NiAuIn2 [P2/m], +1.5% biaxial strain in the (100) plane by GGA-PBEsol => density of states within about 0.4 eV of the Fermi energy 0.387 states/eV per atom, half-trace of the in-plane stress tensor (compression negative) 2.014 GPa
Ti$_3$Pt$_3$GeSi$_2$ [#189], (0001) plane strained biaxially by +1% by GGA-PBEsol => atomic volume 15.1 Å³/atom
AgCuMn2Sb2 [P-4m2] by GGA-PBE => magnetic moment per atom 0.00 μB/atom
HfZr$_2$TiO$_8$ [#8], uniaxially strained by +2.25% along [100] by PET-OMat-S+D3(BJ) (machine-learned potential) => E$_{strained}$ − E$_{unstrained}$ 2.078 meV per atom, applied uniaxial stress (σ > 0 for tension) 2.184 GPa
PbHgSe$_2$, 2D sheet, strained -0.75% along both in-plane axes by GGA-PBEsol (remark: without LO-TO splitting) => highest-frequency Γ mode without LO–TO splitting 172 cm^-1
CaMn$_4$BiO$_7$ [#5] by PBE+U => largest atomic spin magnetic moment 4.480 Bohr magnetons
CaCo$_3$Ti$_4$O$_{12}$ [#204] by PBE+U => ΔH$_f$ -2.83 eV per atom
Ga$_2$AlN$_2$P [#156] by r²SCAN => density of states within about 0.4 eV of the Fermi energy 0.049 states/eV per atom
Ag$_2$YInTe$_4$ [#82] by DFT-LDA (remark: doubtful) => electron effective mass 0.19 m_e
Ge$_5$O$_6$ [#14] by GGA-PBEsol => computed band gap 2.06 eV
TaVS2Se2 [P3m1] by DFT-LDA => computed band gap 0.00 eV
cubic perovskite barium zirconium oxide, (110) plane strained biaxially by +0.8% by rigid-ion Morse (force field) => E$_{strained}$ − E$_{unstrained}$ 1.975 meV per atom, half-trace of the in-plane stress tensor (compression negative) 2.640 GPa
Y$_2$GeSiO$_7$ [#12] by GGA-PBEsol => atomic volume 13.5 Å³/atom
AgVF$_5$ [#62] by PBE+U => ΔH$_f$ -2.55 eV per atom
AuInO2 [R-3m] by DFT-LDA => C13 125.9 GPa, C33 367.4 GPa, C44 12.59 GPa, ν (Hill average) 0.399, longitudinal wave speed c$_L$ in a polycrystal 4.386 km/s, polycrystalline transverse sound velocity 1.798 km/s
Ca$_6$As$_2$Cl$_3$Br$_3$ [#115] by PET-OMAD-S (machine-learned potential) => K$_0$ 39 GPa
palmierite-type strontium orthovanadate, uniaxially strained by -1.2% along [0001] by vdW-DF => E$_{strained}$ − E$_{unstrained}$ 0.956 meV per atom, applied uniaxial stress (σ > 0 for tension) -1.682 GPa
Sn$_2$SSe [#38], (001) plane strained biaxially by -1.5% by rev-vdW-DF2 => distance from Se to its farthest first-shell neighbor 2.925 Å, out-of-plane strain ε$_⊥$ for the (001) orientation 0.504 %
Zr$_2$VCN$_2$ [#164] by GGA-PBEsol (remark: doubtful: it includes the strain energy of another functional's geometry) => ΔH$_f$ -1.28 eV per atom
rorisite (CaFCl) [P4/nmm] by GGA-PBEsol => atomic volume 16.7 Å³/atom; vs measured: volume = 17.23 Å³/atom (diffraction)
gallium monosulfide (GaS), 2D sheet, in the GaSe lattice by PBE+D3 => electron affinity χ 4.70 eV
β-Sn [I41/amd] by GGA-PBE => density of states within about 0.2 eV of the Fermi energy 0.505 states/eV per atom, mean magnitude of the group velocity on the Fermi surface 12.30 10⁵ m/s, unscreened plasma energy averaged over polarisation directions 8.893 eV, Drude plasma frequency for light polarized in the basal plane 9.223 eV, intraband plasma energy for polarisation parallel to the c axis 8.195 eV, ρ × λ (directional average) 8.415 10⁻¹⁶ Ω m²
CdSnS2 [P4mm] by DFT-LDA (remark: without LO-TO splitting) => highest-frequency Γ mode without LO–TO splitting 295 cm^-1
Cu2SnS3 [Cc], -2% biaxial strain in the (001) plane by DFT-LDA => atomic volume 18.6 Å³/atom; vs measured: unstrained Cu2SnS3 (Cc): volume = 20.06 Å³/atom (293 K, diffraction)
InAlB$_2$Sb$_4$ [#8] by GGA-PBE => density of states within about 0.2 eV of the Fermi energy 0.123 states/eV per atom
TiSi2 [Immm] by RPBE => DOS(E$_F$) 0.472 states/eV per atom, mean magnitude of the group velocity on the Fermi surface 6.040 10⁵ m/s
CuPt-ordered InGaAs$_2$ [#160] by GGA-PBEsol => atomic volume 25.4 Å³/atom
CaCoNiSb$_2$ [#119] by GGA-PBEsol => atomic volume 19.7 Å³/atom
niobium(IV) telluride (NbTe$_2$) [#194] by DFT-LDA => ΔH$_f$ -0.49 eV per atom
tin(II) oxide (SnO) [#31], uniaxial ε_[001] = +2%, ε$_⊥$ = 0 by PBE+D3(BJ) => nearest-neighbor distance averaged over all atoms 2.147 Å, shortest O–neighbor distance in the first coordination shell 2.147 Å, distance from O to its farthest first-shell neighbor 2.160 Å
Ni$_8$GeSi$_7$ [#6] by GGA-PBEsol => shortest Ge–neighbor distance in the first coordination shell 2.323 Å, distance from Ge to its farthest first-shell neighbor 2.709 Å
In$_2$TeSe [#160] by PBE+D3(BJ) => lowest zone-center optical phonon frequency (negative if imaginary) 35.65 cm^-1